Computed values

Formula, Space group, Case, measured, Theory, Remark, Result
zincblende AlP, -, r²SCAN-relaxed geometry, bulk modulus = 95 GPa, RPA, -, incompressibility 91 GPa
Cr2GeC MAX phase, "P63/mmc, No. 194", -, -, B3LYP, -, spin moment at the Cr site 2.34 Bohr magnetons
ordered scheelite-type Bi3FeMo2O12, -, structure relaxed with r2SCAN+D3, -, hybrid DFT (HSE06), "on the structure from r²SCAN+D3, of the electrons alone, at long wavelengths", index of refraction 2.28; birefringence 0.0969
Zn2Mo3O8 (zinc molybdenum oxide), "P63mc, No. 186", -, -, RPBE, -, formation energy per atom -1.64 eV per atom
β-MgMoO4, -, -, "volume = 13.23 Å³/atom (293 K, diffraction)", DFT-LDA, -, average volume per atom 12.9 Å^3/atom
ZnSc2S4, Fd-3m, -, a = 10.483 Å (spinel), PBE0, -, lattice parameter a 10.504 angstrom
Ba3NiTa2O9 (barium nickel tantalum oxide), "P-3m1, No. 164", -, -, r2SCAN+U, in its own antiferromagnetic order, magnetization M 0.00 μB/atom
monoclinic CrCl3, -, -, "CrCl3 (rhombohedral low-temperature phase, R-3): saturation moment per atom = 0.75 μB (in a saturating field, 2 K, magnetization)", revPBE, it relaxed far from the starting structure, magnetization M 0.75 μB/atom
CaWO4 (calcium tungsten oxide), "I41/a, No. 88", -, -, revTPSS, -, theoretical Eg 4.21 eV
YAG (Y3Al5O12), "Ia-3d, No. 230", -, electronic permittivity = 3.5 (garnet), r2SCAN+D3, -, high-frequency dielectric constant 3.40
C15 GdAl2, -, -, -, DFT (PBEsol), -, average volume per atom 20.0 Å^3/atom
2H-SnS2, "P-3m1, No. 164", r2SCAN+rVV10 optimized structure, "smallest direct gap = 2.88 eV (CdI2 type (C6), direct transition, optical absorption)", G0W0 from r2SCAN, -, theoretical direct gap Eg^dir 3.04 eV
UO2, Fm-3m, -, C44 = 59.7 GPa (experiment of Fritz), AM05, -, C33 398 GPa; C44 78.4 GPa; C66 78.4 GPa
rocksalt AgCl, -, -, "bulk modulus = 43.4 GPa (295 K, from elastic constants)", AM05, -, incompressibility 50 GPa
KBO2, "R-3c, No. 167", -, formation enthalpy = -981.6 kJ/mol (298.15 K), HSEsol, -, formation energy per atom -2.41 eV per atom
IrSn2 intermetallic, "Fm-3m, No. 225", -, -, optB86b-vdW, -, formation energy per atom -0.26 eV per atom
Rh2VSn, I4/mmm, -, -, "BEEF-vdW, with its ensemble's spread", -, formation energy per atom -0.40 eV per atom
ZnSe (zinc selenide), -, -, band gap = 2.8 eV (0 K), DFT (r2SCAN), -, theoretical direct gap Eg^dir 1.86 eV
hexagonal Sc3In, P63/mmc, -, "Debye temperature = 343 K (from elastic constants, sound velocity)", rVV10, -, longitudinal sound velocity 5.12 km s⁻¹; transverse sound speed cT 2.95 km s⁻¹; Debye temperature 342 K
inverse spinel Fe2TiO4, "Imma, No. 74", -, -, DFT (PBE), -, lattice parameter a 5.867 angstrom; cell length b 6.020 angstrom; lattice constant c 8.572 angstrom
corundum-type Co4Nb2O9, -, -, -, PBE0, -, theoretical Eg 4.19 eV
L12 TaRh3, -, -, -, r2SCAN+D3, -, magnetization M 0.00 μB/atom
LiMgPO4, "Pnma, No. 62", -, -, DFT (r2SCAN), "of the electrons alone, at long wavelengths", index of refraction 1.60; birefringence 0.0201
Pb3(B3O7)(NO3), "Pnma, No. 62", -, -, "HSE06, corrected for spin-orbit coupling", -, formation energy per atom -1.58 eV per atom